DFT results

## In8P7As (space group R3)
MACE-MPA-0 (machine-learned potential) results
shear modulus (VRH average): 25.88 GPa
E_VRH: 67.10 GPa
c11: 87.40 GPa
c12: 35.98 GPa
c13: 39.65 GPa
c33: 88.52 GPa

## FePd (iron palladium) (space group P63/mmc, hexagonal)
EAM (force field) results
shear modulus (VRH average): 46.59 GPa
E_VRH: 127.4 GPa
c11: 250.4 GPa
c12: 157.3 GPa
c13: 102.4 GPa
c33: 229.2 GPa

## CdZnTe2 (space group P3m1, trigonal)
PET-OMat-S (machine-learned potential) results
shear modulus (VRH average): 16.55 GPa
E_VRH: 43.25 GPa
c11: 58.83 GPa
c12: 28.90 GPa
c13: 21.22 GPa
c33: 75.86 GPa

## Cs2AgScF6 (space group Fm-3m, cubic), with the lattice vectors of Cs2AgGaF6
MACE-MPA-0 (machine-learned potential) results
shear modulus (VRH average): 15.12 GPa
E_VRH: 41.19 GPa
c11: 66.89 GPa
c12: 41.17 GPa
c44: 16.85 GPa
Poisson's ratio (Voigt–Reuss–Hill average): 0.362

## BaFe2NbO6 (space group R3, rhombohedral)
SevenNet-0 (machine-learned potential) results
shear modulus (VRH average): 28.33 GPa
E_VRH: 77.17 GPa
c11: 154.6 GPa
c12: 75.96 GPa
c13: 58.85 GPa
c33: 144.7 GPa

## ZnSiCS (space group P3m1, trigonal)
MACE-MPA-0 (machine-learned potential) results
shear modulus (VRH average): 48.92 GPa
E_VRH: 127.9 GPa
c11: 168.4 GPa
c12: 65.21 GPa
c13: 74.43 GPa
c33: 250.2 GPa

## Zn4S3Se (space group P3m1, trigonal)
PET-MAD-S 1.6 (machine-learned potential) results
shear modulus (VRH average): 32.63 GPa
E_VRH: 84.93 GPa
c11: 117.5 GPa
c12: 53.39 GPa
c13: 41.03 GPa
c33: 135.8 GPa

## MnSnS2 (space group C2/m, monoclinic)
PET-OMat-S (machine-learned potential) results
shear modulus (VRH average): 28.47 GPa
E_VRH: 74.28 GPa
Poisson's ratio (Voigt–Reuss–Hill average): 0.305
longitudinal sound velocity vl (polycrystalline): 4.633 km/s
transverse elastic wave velocity in the polycrystal: 2.456 km/s
Debye temperature from elastic constants: 296.6 K

## Ba3SrO4 (space group Pm-3m)
DFT (PBE) results
shear modulus (VRH average): 38.61 GPa
E_VRH: 98.29 GPa
c11: 123.3 GPa
c12: 46.46 GPa
c44: 38.74 GPa

## rock-salt GaN (space group Fm-3m)
GFN1-xTB (tight binding) results
shear modulus (VRH average): 65.17 GPa
E_VRH: 163.1 GPa
E − EWZ: 381.1 meV atom⁻¹
Poisson's ratio (Voigt–Reuss–Hill average): 0.252
longitudinal sound velocity vl (polycrystalline): 5.578 km/s
transverse elastic wave velocity in the polycrystal: 3.213 km/s
lab value: GaN (P63mc): Young's modulus 294 GPa, Poisson's ratio 0.18 (single crystal, 298 K), longitudinal speed of sound 7.8 km/s (from the single-crystal elastic constants), transverse speed of sound 4.444 km/s (single crystal, average of measured single-crystal elastic constants); GaN (hexagonal, P63mc): shear modulus 121 GPa (Voigt average of measured single-crystal stiffnesses)

## Pb3SnTe4 (space group Cmmm)
DFT-LDA results
shear modulus (VRH average): 32.14 GPa
E_VRH: 79.07 GPa
Poisson's ratio (Voigt–Reuss–Hill average): 0.230
longitudinal sound velocity vl (polycrystalline): 3.346 km/s
transverse elastic wave velocity in the polycrystal: 1.981 km/s

## ZrSn3Te8 (space group R-3m)
PET-OMat-S (machine-learned potential) results
shear modulus (VRH average): 8.65 GPa
E_VRH: 22.77 GPa
c11: 35.16 GPa
c12: 15.54 GPa
c13: 13.67 GPa
c33: 30.48 GPa